- tetragonal PbTiO3 in P4mm: HSE theoretical smallest direct gap 3.96 eV, crystal density 7.41 g/cm^3, formation energy ΔEcp relative to the most competing phases -15 meV atom⁻¹; vs experiment: density 7.9 g/cm³ (single crystal)
- delafossite AgFeO2 in R-3m: r2SCAN+U theoretical smallest direct gap 1.54 eV; vs experiment: optical gap 1.82 eV (3-layer polytype, powder, diffuse reflectance)
- ZnSi2As2 in I41/amd: HSE theoretical smallest direct gap 0.27 eV
- InTiSbO6 in P42nm: HSE theoretical smallest direct gap 3.75 eV, crystal density 6.10 g/cm^3, formation energy ΔEcp relative to the most competing phases 33 meV atom⁻¹